Calculated properties

According to LDA, WMoS2Se2 (P-6m2) (+1% uniaxial strain along [1-100]) has a V/N of 18 Å^3/atom.
According to SevenNet-0 (machine-learned potential), Al2GaBNSb3 (Amm2) has a V/N of 22 Å^3/atom.
At the HSE06@PBE level, Li6S2HI (C2) (+3% (001) biaxial strain) shows a calculated band gap of 4.1 eV.
According to rev-vdW-DF2, HfSSe (P3m1) (-3.6% equibiaxial strain in (0001), other strain components zero) has an E_strained − E_unstrained of 32.76 meV/atom and a mean in-plane stress σ_∥ (positive = tensile) of -6.667 GPa.
According to PBEsol, GaCaLiAs2 (P3m1) (-3.6% equibiaxial strain in (0001), other strain components zero) (remark: without LO-TO splitting) has a highest Γ-point phonon frequency of 427 1/cm.
At the Stillinger-Weber (force field) level, ordered CdS0.5Se0.5 (I212121) (+2% (001) biaxial strain) shows a V/N of 27 Å^3/atom.
At the r2SCAN level, ordered Hf0.25Zr0.25Ti0.5O2 (P2) (+0.5% uniaxial strain parallel to [010]) shows an a-axis lattice constant of 4.767 Å, a b-axis lattice constant of 5.664 Å, a lattice constant c of 5.037 Å, a crystallographic density D_x of 6.026 g/cm3, a ⟨d_NN⟩ of 1.917 Å and a minimum distance from Zr to its nearest neighbors of 2.040 Å.
At the GW (G0W0@PBE) level, tetragonal lanthanum oxyfluoride (remark: doubtful) shows a calculated smallest direct gap of 7.739 eV.
As measured, unstrained Ni2BaAs2 (I4/mmm) has a band gap of 0 eV (metallic, no gap). According to PBEsol, tetragonal Ni2BaAs2 (ε = +2.4% along [110], all other strain components zero) has a calculated band gap of 0.0 eV.
According to PBE, CdZnSe2 (R3m) has a V/N of 27 Å^3/atom.
According to PET-OMat-S+D3(BJ) (machine-learned potential), ordered Hg0.5Zn0.5S0.5Te0.5 (Pmm2) (-0.8% (001) biaxial strain) (remark: without LO-TO splitting) has a highest Γ-point phonon frequency of 250 1/cm.
At the SCAN level, GaBSb2 (R3m) shows a DOS near E_F (about ±0.2 eV) of 0.047 states/eV per atom.
According to PET-MAD-S 1.6 (machine-learned potential), lead zirconium oxide (P4mm) (-1.5% (001) biaxial strain) (remark: without LO-TO splitting) has a highest Γ-point phonon frequency of 571 1/cm.
When CdTe (F-43m) is measured, the band gap is 1.47 eV (300 K). According to GW (G0W0@PBE), cadmium telluride has a calculated smallest direct gap of 1.433 eV.
According to PET-OMat-S (machine-learned potential), SiGe2N4 (P21/m) (+3% equibiaxial strain in (010), other strain components zero) has an E_strained − E_unstrained of 29.60 meV/atom and a mean in-plane stress σ_∥ (positive = tensile) of 12.40 GPa.
At the PBEsol level, ordered Cd0.5Zn0.5S (P3m1) (-3.6% uniaxial strain parallel to [0001]) (remark: without LO-TO splitting) shows a highest Γ-point phonon frequency of 336 1/cm.
At the LDA level, Al2InN3 (P3m1) (ε = +3% along [11-20], all other strain components zero) (remark: doubtful: it includes the strain energy of another functional's geometry) shows an E_strained − E_unstrained of 25.63 meV/atom.
At the r2SCAN level, NbWC2 (Pmm2) shows a crystallographic density D_x of 11.35 g/cm3, a ⟨d_NN⟩ of 2.211 Å, an a-axis lattice constant of 2.853 Å, a b-axis lattice constant of 2.977 Å, a lattice constant c of 5.180 Å and an average of the 6 shortest interatomic distances from the Nb site of 2.264 Å.
According to PBEsol, Pb2Ga2ZrSr (Amm2) has a DOS near E_F (about ±0.2 eV) of 0.527 states/eV per atom.
Measurements on FeF2 (P42/mnm) find an ordered moment of 4 μB (for Fe, 23 K). At the r2SCAN level, rutile FeF2 (P42/mnm) shows a maximum site-projected spin moment of 3.392 μB.
According to PBE, epsilon-triiron nitride (remark: doubtful) has a ΔH_f of 0.0 eV/atom.
According to PBEsol, VTiO4 (I-4m2) (initially of Imm2 symmetry) has a crystallographic density D_x of 4.122 g/cm3, a ⟨d_NN⟩ of 1.909 Å, an a-axis lattice constant of 3.743 Å, a lattice constant c of 9.361 Å and a shortest V–X distance (X any atom) of 1.901 Å.
Experimentally, CaTiO3 (orthorhombic, Pnma) has a band gap of 3.6 eV. According to WC, cubic calcium titanium oxide has a calculated band gap of 1.9 eV.
In the lab, BeO (wurtzite, P63mc) shows a band gap of 10.6 eV. At the HSE06@PBE level, B1 beryllia shows a calculated smallest direct gap of 10.66 eV.